Calculations on a (101̄0)-oriented surface of HfNi₃Ge₂ (P6₃/mmc) (film thickness 10.5 Å) with HSE06 hybrid DFT yield a calculated band-gap energy of 0.0 eV. With HSE06+D3, we obtain for an ultrathin sheet of Sn₂PtS₆ (R3̄) (1L) a calculated band-gap energy of 3.1 eV. Calculations on a (110)-oriented surface of MgYAu₂ (P4/mmm) (film thickness 7.2 Å) with HSE06 hybrid DFT yield a calculated band-gap energy of 0.0 eV. With HSE12+SOC, we obtain for a sheet of TaWS3Se (Pm) (1 layer) a calculated band-gap energy of 0.0 eV. Calculations on ordered K₀.₅Na₀.₅CuTe (P3̄m1) with HSE06 hybrid DFT yield a calculated band-gap energy of 1.6 eV. With HSEsol, we obtain for a (101̄1)-oriented surface of Ru (film thickness 6.1 Å) a calculated band-gap energy of 0.0 eV. In the lab, bulk Ru (hexagonal, P63/mmc) shows a band gap of 0 eV (a metal, no gap). Calculations on a (101̄0)-oriented surface of ZrNi₂Sn (P6₃/mmc) (film thickness 7.3 Å) with HSE06 hybrid DFT yield a calculated band-gap energy of 0.0 eV. In experiments on bulk ZrNi2Sn (Heusler, Fm-3m), the band gap is 0 eV (a metal, no gap). Calculations on Mg₃N₂ (R3̄c) with BEEF-vdW yield a calculated band-gap energy of 1.4 eV. Experiment gives Mg3N2 (Ia-3) a band gap of 2.8 eV. With HISS, we obtain for a sheet of HfTa2Se6 (C2/m) (1 layer) a calculated band-gap energy of 0.0 eV. Calculations on the (110) surface of SrHN (I4mm) (15.9 Å film) with r²SCAN+SOC yield a calculated band-gap energy of 1.4 eV. With HISS, we obtain for a (110)-oriented surface of ZnV₂O₆ (Amm2) (film thickness 3.7 Å) a calculated band-gap energy of 5.0 eV. In the lab, bulk ZnV2O6 (C2/m) shows a band gap of 2.09 eV (powder, diffuse reflectance). With DFT-LDA, we obtain for an ultrathin sheet of AgS₂ (Fmmm) (2L) (remark: doubtful: the gap is so narrow that the bands may be crossed or inverted) a calculated band-gap energy of 0.0 eV. With WC, we obtain for Sr₄Mg₅La (P4/mmm) a calculated band-gap energy of 0.0 eV. Calculations on a (100)-oriented surface of Sc₄SbTe₃ (I4/mmm) (film thickness 14.5 Å) with HISS yield a calculated band-gap energy of 0.0 eV. With DFT (PBEsol), we obtain for the (110) surface of Mn2CoZn (P4mm) (4.0 Å film) a calculated band-gap energy of 0.0 eV. With HISS+SOC, we obtain for a film, in (112̄0) orientation, of MgCN₂ (approximately 8 Å thick) a calculated band-gap energy of 5.1 eV. With DFT (PBEsol), we obtain for a (110)-oriented surface of Ti₄Ru₅Sn (P4/mmm) (film thickness 6.5 Å) a calculated band-gap energy of 0.0 eV. Calculations on the (010) surface of SrMg3SnN4 (Cm) (3.4 Å film) with r2SCAN meta-GGA yield a calculated band-gap energy of 0.7 eV. Calculations on a film, in (112̄0) orientation, of ScTlGeCl₆ (thickness: approx. 10 Å, indexing: ordered cell, substitution: Br for outermost Cl) with HSE06 hybrid DFT yield a calculated band-gap energy of 4.1 eV. With HSE06+D3(BJ), we obtain for an ultrathin sheet of ScHCl (R3̄m) (1L) a calculated band-gap energy of 0.0 eV. With BEEF-vdW, we obtain for the (010) surface of Ba3Cu2O5 (Immm) (6.1 Å film) a calculated band-gap energy of 0.3 eV. Calculations on Ag2HgSiS3Te (Cm) with r2SCAN meta-GGA yield a calculated band-gap energy of 0.5 eV. Calculations on AlSnO3 (P-31m) with DFT-LDA yield a calculated band-gap energy of 2.2 eV. Calculations on a (010)-oriented surface of ordered In₀.₆Al₀.₄P₀.₈As₀.₂ (Imm2) (film thickness 8.1 Å) with vdW-DF2 yield a calculated band-gap energy of 1.2 eV.